At the AM05+U level, CsRbMnI6 in F-43m shows a volume of 41.3 Å³/atom.
According to rev-vdW-DF2, Y2OIBr in C2/m has a volume of 27.2 Å³/atom.
At the DFT-LDA level, YVSe4 in I4_1/a shows a volume of 23.6 Å³/atom.
At the GGA-PBEsol level, Mg3Ga2Al in Ibam shows a volume of 19.6 Å³/atom.
At the GGA-PBEsol level, HfTiNi2Si2 in P-4m2 shows a volume of 14.8 Å³/atom.
At the PET-OMat-S (machine-learned potential) level, HfTi2Te3 in P-62c shows a volume of 22.3 Å³/atom.
At the DFT-LDA level, AlB2PAs2 in Imm2 shows a volume of 15.4 Å³/atom.
At the GGA-PBEsol level, B2 YRh shows a volume of 19.4 Å³/atom. Experiment gives YRh (Pm-3m) a volume of 19.77 Å³/atom (diffraction).